Simulation summary

Sr₄BiSbO (space group I4mm); r2SCAN; ΔHf: -1.77 eV per atom
Ba₂Si₃O₈ (space group P2₁/c); r2SCAN; phonon MFP at 50% of cumulative κL at room temperature from the Boltzmann transport equation with r2SCAN: 9.8 nm; 4-phonon to total scattering rate ratio for heat-carrying modes (phonon BTE, r2SCAN, 300 K): 15 %
WS4 (space group C2); r2SCAN+D4; effective hole mass mh* along the direction of smallest mass: 1.13 mₑ; maximum eigenvalue of the hole effective-mass tensor: 15.36 mₑ; energy separation to the next band at the valence band maximum: 0.30 eV; average in-plane electron effective mass: 0.30 mₑ
Sr₂H₂(BH₄)I (space group Pmm2); r2SCAN; atomic volume: 15.0 Å3/atom
MgAgGa (space group Pnma); r2SCAN, from the optical spectrum; conduction-electron plasma energy: 5.44 eV
LaYO₂Te (space group P4/nmm), temperature: 300; r2SCAN+rVV10; phonon thermal conductivity κph in the direction where it is highest, from the Boltzmann equation with r2SCAN at room temperature: 7.90 W m-1 K-1; lattice thermal conductivity along the least conductive direction at room temperature (dispersion-corrected r2SCAN): 2.69 W m-1 K-1; lattice thermal conductivity anisotropy κ_max/κ_min at room temperature (dispersion-corrected r2SCAN): 2.9; Tr(κL)/3 of the isotopically pure material at room temperature (BTE, r2SCAN functional): 6.24 W m-1 K-1; mean phonon Γ/ω (r2SCAN+vdW, 300 K): 1.6 %; relative coherence contribution to the lattice thermal conductivity at room temperature (BTE, r2SCAN): 2 %
ZrRuSi (space group P-62m); r2SCAN; ΔHf: -0.99 eV per atom
KNaRe₂N₄ (space group P-3m1); r2SCAN; atomic volume: 11.2 Å3/atom
NiAuCrS3 (space group P3m1); r2SCAN; volumetric mass density: 6.41 g/cc; decomposition energy ΔEd (compound minus competing phases): 33 meV/atom; atomisation energy per atom: 4.04 eV per atom
Na3Al(PO4)2 (space group C2/c); r2SCAN; atomic volume: 10.7 Å3/atom
OsB2 (space group P63/mmc), wavelength: 208, thickness: 10; r2SCAN; b* (yellowness/blueness): -3; CIE 1976 a,b chroma: 4; solar absorption efficiency of a flat surface: 51 %; visible light transmittance of a film 10 nm thick: 22 %; energy width of the hyperbolic regime: 0.00 eV; difference in reflectivity between polarization directions at a wavelength of 208 nm: 10 points
wurtzite-derived Mg₂SbN₃ (space group Cmc2₁); r2SCAN+rVV10; atomic volume: 13.4 Å3/atom
Pt₂TeCl₂ (space group Ibam); r2SCAN+rVV10; static relative permittivity: 8.9
BeThN₂ (space group I-42d); r2SCAN; ion-clamped dielectric constant: 9.17
LiBF₄ (space group I4₁/amd); r2SCAN; static relative permittivity: 17.7
Na₂LuInO₄ (space group C2/m), start: r²SCAN; GW (G0W0 from r2SCAN); calculated bandgap energy: 4.82 eV
rhombohedral K₂Sn₂O₃; r2SCAN+rVV10; effective mass of electrons: 0.46 mₑ
Na5BaHg2 (space group P4/mmm); r2SCAN+rVV10; ħω_p (minimum over directions): 3.80 eV; highest Drude plasma frequency along any direction: 4.17 eV; root mean square Fermi velocity: 6.76 10⁵ m/s; ρλ product: 22.1 10⁻¹⁶ Ω m²; best-axis resistivity scaling figure of merit ρ0 × λ: 20.6 10⁻¹⁶ Ω m²; worst-axis ρλ product: 25.8 10⁻¹⁶ Ω m²
A15 Nb₃Pt; r2SCAN; ΔHf: -0.46 eV per atom
Ga₃Nb₃Si₂O₁₃ (space group P-62m); r2SCAN with independent particles and HSE06's gap, at long wavelengths; static birefringence Δn (IPA): 0.156; independent-particle refractive index in the long-wavelength limit: 2.29
Cs₂NaBiCl₆ (space group I4/m); r2SCAN+rVV10; ΔHf: -1.94 eV per atom
Al₄NbCN₄ (space group P3m1); PBEsol, Reuss's bound at 300 K; PBEsol Reuss bulk modulus KR at room temperature: 210.9 GPa
RbNbB₂O₆ (space group Pmn2₁); r2SCAN; ΔHf: -2.70 eV per atom
AlCl3F6 (space group R-3); vdW-DF3-opt2; atomic volume: 17.2 Å3/atom
Cs₂BiGaBr₆ (space group Fm-3m); HSE06; calculated smallest valence-to-conduction band separation at the same k-point: 0.89 eV
BaTeO₃ (space group Pna2₁); r2SCAN; atomic volume: 18.6 Å3/atom [experiment: BaTeO3 (P21/m): volume = 18.76 Å³/atom (diffraction)]
TmIr₃B₂ (space group P6/mmm); r2SCAN; r2SCAN full-QHA average linear CTE at room temperature: 9.6 ×10⁻⁶ K⁻¹
MgNi₆CdN₂ (space group Fm-3m); r2SCAN; volumetric mass density: 7.83 g/cc; decomposition energy ΔEd (compound minus competing phases): 56 meV/atom; atomisation energy per atom: 4.18 eV per atom; electronic DOS g(EF): 0.52 per eV per atom
SrCa₂Pt (space group Cmcm); r2SCAN; volumetric mass density: 4.56 g/cc; decomposition energy ΔEd (compound minus competing phases): 32 meV/atom; atomisation energy per atom: 3.52 eV per atom; electronic DOS g(EF): 0.43 per eV per atom
YZnAsO (space group R-3m), temperature: 300; Boltzmann equation in PET-MAD (on a structure that the potential relaxed and DFT didn't); κ-weighted median phonon MFP (MLIP, BTE, 300 K): 45.0 nm
LaSiH (space group Cmcm); r2SCAN; net spin moment: 0.00 μB/atom
KTiO(BO₃) (space group P3); r2SCAN, for one domain at 0 K; magnitude of the longitudinal piezoelectric coefficient d33 along c: 45.0 pC/N